First-principles data

* hexagonal ReB2 in P63/mmc, hexagonal: vdW-DF-cx heat of formation -0.44 eV per atom
* MnSn2 in I4/mcm: rev-vdW-DF2 heat of formation 0.00 eV per atom; vs experiment: formation enthalpy = -0.0947 eV/atom (tetragonal, 298 K)
* half-Heusler HfPtSn: OFR2 heat of formation -1.04 eV per atom
* CsCl-type TlBr: r2SCANh heat of formation -0.99 eV per atom; vs experiment: formation enthalpy = -172 kJ/mol (298 K)
* rock salt MgS in Fm-3m, cubic: r2SCAN+D3 heat of formation -1.72 eV per atom; vs experiment: formation enthalpy = -345 kJ/mol (298 K, thermochemical tables)
* A15 Nb3Ge: DFT (PBE) heat of formation -0.29 eV per atom
* Cr2(SO4)3 in R-3: vdW-DF2 heat of formation -1.52 eV per atom; vs experiment: formation enthalpy = -2931 kJ/mol (298 K)
* rhombohedral BiI3: BLYP (remark: it relaxed far from the starting structure) heat of formation -0.49 eV per atom; vs experiment: formation enthalpy = -150 kJ/mol (298 K)
* defect chalcopyrite ZnGa2Se4: SCAN heat of formation -0.70 eV per atom
* NaCl-type SnTe: DFT (PBEsol) heat of formation -0.28 eV per atom; vs experiment: formation enthalpy = -61.2 kJ/mol (NaCl structure (B1), 298 K)
* monoclinic RbAuCl4 in C2/c, monoclinic: hybrid DFT (HSE06) heat of formation -1.00 eV per atom; vs experiment: formation enthalpy = -614 kJ/mol, or -1.06 eV/atom (isoperibol solution calorimetry)
* CdI2-type MgI2 in P-3m1, trigonal: MACE-MPA-0 (a learned potential that was trained on PBE), at its own relaxed structure and not DFT's heat of formation -1.06 eV per atom; vs experiment: formation enthalpy = -1.26 eV/atom (trigonal)